Computed values

- CoPdNiSi6 in Imm2, -0.8% uniaxial strain along [010]: r2SCAN unit cell dimension a 3.839 Å, lattice parameter b 5.540 Å, cell parameter along the c axis 11.53 Å, mass density 5.318 g/cm^3, average nearest-neighbor distance ⟨dNN⟩ 2.325 Å, shortest Ni–X distance (X in the first shell) 2.333 Å
- C14 TiZn2 in P63/mmc, (0001) in-plane biaxial strain of -1.5%: PBEsol unit cell dimension a 4.907 Å, cell parameter along the c axis 8.097 Å, mass density 7.027 g/cm^3, average nearest-neighbor distance ⟨dNN⟩ 2.564 Å, shortest Ti–X distance (X in the first shell) 2.871 Å, maximum distance from Ti to its first-shell neighbors 3.028 Å [observed: unstrained TiZn2 (hexagonal, P63/mmc): a = 5.074, c = 8.227 Å]
- L12 Fe3Pd in Pm-3m: PBEsol unit cell dimension a 3.672 Å, mass density 9.185 g/cm^3, average nearest-neighbor distance ⟨dNN⟩ 2.597 Å [observed: a = 3.818 Å (diffraction)]
- Sn3SiO8 in Immm, +1.5% biaxial strain in the (001) plane: PBEsol unit cell dimension a 6.261 Å, lattice parameter b 6.656 Å, cell parameter along the c axis 6.527 Å, mass density 6.254 g/cm^3, average nearest-neighbor distance ⟨dNN⟩ 1.914 Å, shortest O–X distance (X in the first shell) 1.835 Å